First-principles data

revPBE run on Re1 S4 Ta1 (space group P6̄m2) (remark: doubtful: it includes the strain energy of another functional's geometry) finished: formation energy per atom = -0.6 eV atom⁻¹
LDA run on zincblende BP (space group F4̄3m), (110) plane strained biaxially by +2.4% finished: elastic strain energy = 16.77 meV per atom, direction-averaged in-plane stress σip (positive for tension) = 10.13 GPa
PBE+D3(BJ) run on Nb1 S8 W3 (space group Pmm2), +2.25% shear deformation between [100] and [001] finished: electronic density of states near the Fermi level (within about 0.4 eV) = 0.230 states/eV per atom, elastic strain energy = 2.469 meV per atom, shear stress τ = 2.018 GPa
PBEsol run on Nb1 P1 (space group P6̄m2), (0001) plane strained biaxially by +1.5% (remark: without LO-TO splitting) finished: highest phonon wavenumber at q = 0 (without LO–TO splitting) = 367 cm⁻¹; vs lab value: unstrained Nb1 P1 (non-centrosymmetric body-centred tetragonal (NbAs type), I41md): highest zone-centre phonon 389.2 cm⁻¹ (single crystal, 300 K, polarized micro-Raman)
B3LYP run on Ce1 O3 Sr1 (space group P3m1) finished: computed smallest direct gap = 3.769 eV
PBE run on n = 2 Ruddlesden–Popper Sr₃Ti₂O₇, -2.4% strain along [110], no Poisson relaxation finished: hole conductivity effective mass (directional harmonic mean) = 1.416 mₑ, elastic strain energy = 6.815 meV per atom, axial stress under uniaxial loading (tensile positive) = -6.705 GPa
PET-OMat-S (machine-learned potential) run on Pd1 Pt3 Si4 (space group Pm), (001) plane strained biaxially by -0.8% finished: elastic strain energy = 1.669 meV per atom, direction-averaged in-plane stress σip (positive for tension) = -2.220 GPa
rev-vdW-DF2 run on C2 Nb1 Si1 (space group P3̄m1) finished: formation energy per atom = 0.1 eV atom⁻¹